| Compound | Space group | Case | Method | Remark | Result | experiment |
|---|---|---|---|---|---|---|
| Rh2PdZn3 | P4/mmm | under biaxial strain of +1% in the (100) plane, other dimensions fixed | PET-OMat-S (machine-learned potential) | without LO-TO splitting | maximum zone-center phonon frequency (no LO-TO splitting) 206 1/cm | - |
| B7NP6 | R3 | - | DFT-PBEsol | - | computed band gap 1.46 eV | - |
| BaNiGe | Pnma | - | DFT-r2SCAN | - | cell volume per atom 26.3 Å3/atom | volume 25.03 Å³/atom (293 K, diffraction) |
| SrCaBi2O6 | R3 | (10-10) plane strained biaxially by -2.25% | r2SCAN+D3(BJ)-ATM | - | ε_∞ (isotropic average) 4.592; orientationally averaged refractive index in the long-wavelength limit 2.143 | - |
| Mg3CdTeS3 | R3m | -0.5% uniaxial deformation along [11-20] | DFT-PBEsol | - | static relative permittivity 7.9 | - |
| Zn3Al | C2/m | under biaxial strain of +2% in the (010) plane, other dimensions fixed | DFT-r2SCAN | - | lowest ω_opt(Γ) (< 0 if imaginary) 74.69 1/cm | - |
| YSc3C2 | R-3m | - | DFT-HSE06 | - | compression modulus 84 GPa | - |
| RuCoNiAl3 | P4mm | (110) plane strained biaxially by -2% | MACE-MPA-0 (machine-learned potential) | - | lowest ω_opt(Γ) (< 0 if imaginary) 123.5 1/cm | - |